With mBEEF, we obtain for orthorhombic Cu2ZnHfS2Te2 (No. 42) (at 4 GPa) a volume of 22 Å³ per atom.

In experiments on unstrained SrCuSeF (P4/nmm), the volume is 18.25 Å³/atom (diffraction). Calculations on tetragonal SrCuSeF (No. 129) (-2% uniaxial strain along [110]) with PET-OMAD-S (machine-learned potential) yield a volume of 17 Å³ per atom.

Calculations on MgLi2SnTe4 (I-4) with PBEsol yield a volume of 32 Å³ per atom.

Calculations on trigonal TaSiGe (No. 153) with LDA yield a volume of 15 Å³ per atom.

With r²SCAN, we obtain for tetragonal RbClF (No. 139) a volume of 25 Å³ per atom.

With BLYP, we obtain for trigonal Ba2SH2 (No. 164) (at 8 GPa) a volume of 23 Å³ per atom.

Calculations on rhombohedral cadmium zinc telluride Cd4ZnTe5 (No. 160) with WC yield a volume of 33 Å³ per atom.

With PET-OMat-S (machine-learned potential), we obtain for tetragonal BeZnGe2N4 (No. 82) a volume of 11 Å³ per atom.

Calculations on Al3B2As5 (R3m) (-2.4% biaxial strain in the (10-10) plane) with PET-OMat-S (machine-learned potential) yield a volume of 19 Å³ per atom.

With SevenNet-l3i5 (machine-learned potential), we obtain for trigonal potassium iridium telluride KIrTe2 (No. 164) a volume of 29 Å³ per atom.

With optB86b-vdW, we obtain for monoclinic Ge5SSeTe3 (No. 8) (+2% biaxial strain in the (001) plane) a volume of 26 Å³ per atom.

With r²SCAN+SOC, we obtain for cubic Nb-Pd-Cu compound NbPdCu4 (No. 216) a volume of 13 Å³ per atom.

Calculations on LiSc2TaO6 (R3) (+2.25% biaxial strain in the (0001) plane) with PBEsol yield a volume of 12 Å³ per atom.

With PET-OMAD-S (machine-learned potential), we obtain for hexagonal W4ZnGeC2 (No. 187) a volume of 13 Å³ per atom.

Calculations on orthorhombic cadmium mercury zinc telluride CdHgZnTe3 (No. 44) with PET-OMAD-S (machine-learned potential) yield a volume of 32 Å³ per atom.

With MACE-MPA-0 (machine-learned potential), we obtain for rhombohedral barium gold arsenide Ba2AuAs (No. 160) a volume of 39 Å³ per atom.

Calculations on trigonal NbSnS2Se2 (No. 164) (-2.4% biaxial strain in the (0001) plane) with r²SCAN+D3(BJ) yield a volume of 22 Å³ per atom.

With r²SCAN+D3(BJ), we obtain for RbBa2TaO5 (Immm) (+0.8% biaxial strain in the (010) plane) a volume of 18 Å³ per atom.

Calculations on CaAl2Si2-type BaMg2As2 (P-3m1) with PBEsol yield a volume of 26 Å³ per atom.

With SevenNet-0 (machine-learned potential), we obtain for orthorhombic yttrium scandium boride YScB4 (No. 71) a volume of 11 Å³ per atom.

Calculations on monoclinic barium strontium calcium selenide BaSr2CaSe4 (No. 10) (-1% uniaxial strain along [100]) with PET-OMAD-S+D3(BJ) (machine-learned potential) yield a volume of 29 Å³ per atom.

With PBEsol, we obtain for rhombohedral Mg5STe4 (No. 160) (remark: doubtful: two programs disagree under PBEsol) a volume of 31 Å³ per atom.

With r²SCAN, we obtain for tetragonal manganese iridium germanide Mn2IrGe (No. 123) a volume of 14 Å³ per atom.

With PBEsol, we obtain for InGaNAs (Pmn21) a volume of 19 Å³ per atom.